compound; space group; case; lab value; theory; remark; result
InGa4AsSb4; R3m; (11-20) surface, 8.6 Å film; -; LDA; doubtful: it includes the strain energy of another functional's geometry; surface energy γ 0.59 J/m²
Cd2Zn2STe3; Pm; Al substituting for Zn (next to 4 Te), 1 in 8; -; HSE06; doubtful: it includes the strain energy of another functional's geometry; substitution energy E_sub 1.37 eV
TaVB3; Cmcm; (001) surface, 7.6 Å film; -; HSE06; doubtful: it includes the strain energy of another functional's geometry; surface energy γ 3.36 J/m²
Al4CaSrO8; Imm2, orthorhombic; O-site F (FO) (site 1 of 3), substituted fraction x = 1/24; -; HSE06; -; "computed maximum gap around the Fermi energy 5.580 eV; computed gap between the highest occupied and lowest unoccupied levels 0.000 eV"
chalcopyrite copper gallium diselenide; I-42d, tetragonal; Ga-site As (AsGa), substituted fraction x = 1/8; -; LDA; doubtful: it includes the strain energy of another functional's geometry; substitution energy E_sub 2.22 eV
cubic perovskite potassium vanadium trifluoride; -; neutral vacant vanadium site (Va_V), 40-atom supercell; -; r²SCAN+rVV10; not the ground state; "net spin magnetic moment per cell 19 Bohr magnetons; maximum local spin moment 2.300 Bohr magnetons"
VMgO3; Cmcm, orthorhombic; vanadium-site Al (Al_V), substituted fraction x = 1/8; -; AM05; -; "net spin magnetic moment per cell 6 Bohr magnetons; maximum local spin moment 0.896 Bohr magnetons"
PdGeTe; P213; neutral Pd-on-Te antisite, 24-atom cell, from the pure elements; -; MS-PBEl; doubtful: it includes the strain energy of another functional's geometry; defect formation enthalpy ΔHf 1.57 eV
Zn8AgMg3; P3m1, trigonal; neutral vacant Mg site (VMg) (next to 3 Ag, 1 Mg and 12 Zn), 36-atom supercell; -; BEEF-vdW; -; D(E) averaged from about 0.4 eV below to about 0.4 eV above EF 0.272 states/eV per atom
mcbirneyite (copper(II) orthovanadate); -; vanadium-site Re (Re_V), substituted fraction x = 1/4; undoped Cu3V2O8 (P-1): band gap 2.18 eV (powder, diffuse reflectance); HISS; doubtful; computed maximum gap around the Fermi energy 0.849 eV
Bi2Sr4O; I4mm, tetragonal; (100)-oriented surface, 5.0 Å thick; -; HSE06; -; conduction band minimum below the vacuum level 1.74 eV
SC16 gallium arsenide; -; Ga-site Fe (FeGa), substituted fraction x = 1/16; -; PBEsol+SOC; doubtful: the moment doesn't fit the electron count, so bands are partly filled on this k-mesh; "net spin magnetic moment per cell 3.952 Bohr magnetons; maximum local spin moment 3.046 Bohr magnetons; maximum absolute local orbital moment 0.178 Bohr magnetons"
Al2Ga4PAs5; R3, rhombohedral; As-site Bi (BiAs) (site 2 of 3), substituted fraction x = 1/20; -; HSE06; doubtful: it includes the strain energy of another functional's geometry; substitution energy E_sub 1.37 eV
perovskite yttrium scandate; -; -; -; HSE06; -; cell volume per atom 12.2 Å³ per atom
NbLa2O5; I4/m, tetragonal; neutral vacant O site (VO) (next to 1 Nb), 32-atom supercell, referenced to the pure elements; -; PBEsol; doubtful; defect formation enthalpy ΔHf 4.64 eV
NiPt2Co3Si3; P3m1, trigonal; Si-site Ga (GaSi) (next to 7 Co and 1 Pt), substituted fraction x = 1/12; -; r2SCAN; -; "unit-cell edge length a 3.823 Å; unit-cell parameter c 9.373 Å; avg. dopant–NN distance (8 neighbors) 2.380 Å; relative change in mean atomic volume 0.807 %"